At the rev-vdW-DF2 level, Se4Te2Ti3 in P-3m1, No. 164 shows an atomic volume of 23.4 Å3/atom.
According to PBEsol, NaLiTa2O6 in R3 (+1.5% uniaxial strain along [1-100]) has an atomic volume of 11.4 Å3/atom.
According to PBE+D3(BJ), B2 cesium auride has an atomic volume of 38.0 Å3/atom. Experimentally, CsAu (Pm-3m) has a volume of 38.71 Å³/atom (diffraction).
According to PET-MAD-S 1.6 (machine-learned potential), CaGa4O7 in C2/c, No. 15 (-2% strain applied along the [001] axis) has an atomic volume of 13.4 Å3/atom. In the lab, unstrained CaGa4O7 (C2/c) shows a volume of 13.36 Å³/atom (diffraction).
At the SCAN level, IrMoPtW in Pmm2, No. 25 (+2% strain applied along the [001] axis) shows an atomic volume of 14.7 Å3/atom.
According to PBE, PtSi4 in P4/nbm, No. 125 has an atomic volume of 15.3 Å3/atom.
At the PBE level, C2SiZr in P3m1, No. 156 shows an atomic volume of 13.4 Å3/atom.
At the PBE level, LiNaNb2O6 in R3, No. 146 (P = 12 GPa) shows an atomic volume of 10.7 Å3/atom.
At the MACE-MPA-0+D3(BJ) (machine-learned potential) level, AlB7N8 in Imm2 (at 1.5 GPa) shows an atomic volume of 9.5 Å3/atom.
According to PBEsol, BaAg5 in P6/mmm (-0.8% biaxial strain in the (0001) plane) has an atomic volume of 21.5 Å3/atom. In experiments on unstrained BaAg5 (P6/mmm), the volume is 21.94 Å³/atom (diffraction).
At the PBE level, zirconium diselenide (ZrSe2) in P42/nmc, No. 137 shows an atomic volume of 24.3 Å3/atom.
According to PBEsol, As3Cl3Cs4 in Cm, No. 8 (under biaxial strain of -1% in the (001) plane) has an atomic volume of 39.7 Å3/atom.
According to r2SCAN, AlN4Y3 in Cm, No. 8 has an atomic volume of 15.7 Å3/atom.
According to PBE, Ag3CuBr4 in R-3m has an atomic volume of 23.5 Å3/atom.
At the MACE-MPA-0+D3(BJ) (machine-learned potential) level, LaLuS3 in P21/m shows an atomic volume of 24.7 Å3/atom.
According to MACE-MPA-0 (machine-learned potential), CdTe5Zn4 in I-4m2, No. 119 (under biaxial strain of +1.5% in the (001) plane) has an atomic volume of 31.5 Å3/atom.
According to MACE-MPA-0 (machine-learned potential), GaLa2O6Sc in P21/c, No. 14 has an atomic volume of 12.8 Å3/atom.
At the MACE-MPA-0 (machine-learned potential) level, TlInS2-III in P63/mmc (+1% biaxial strain in the (11-20) plane) shows an atomic volume of 25.0 Å3/atom. As measured, unstrained TlInS2 (P63/mmc) has a volume of 23.63 Å³/atom (diffraction).
At the PBEsol level, Nd2O3 in P-3m1 shows an atomic volume of 14.5 Å3/atom. As measured, Nd2O3 (P321) has a volume of 15.35 Å³/atom (diffraction).
According to PBEsol, KSrZrNbO6 in P4/nmm (+1.5% biaxial strain in the (001) plane) has an atomic volume of 13.8 Å3/atom.
According to revPBE, CsCl-type ruthenium monosilicide in Pm-3m, No. 221 has an atomic volume of 12.8 Å3/atom.
According to PBEsol, Cu2GeMg2O8Si in Imm2, No. 44 (under biaxial strain of +1.2% in the (100) plane) has an atomic volume of 9.9 Å3/atom.
According to PBEsol, CuZr in Cm, No. 8 (under biaxial strain of +1% in the (001) plane) has an atomic volume of 17.0 Å3/atom.
According to PBEsol, Al3As2Sb in I-4m2, No. 119 has an atomic volume of 24.9 Å3/atom.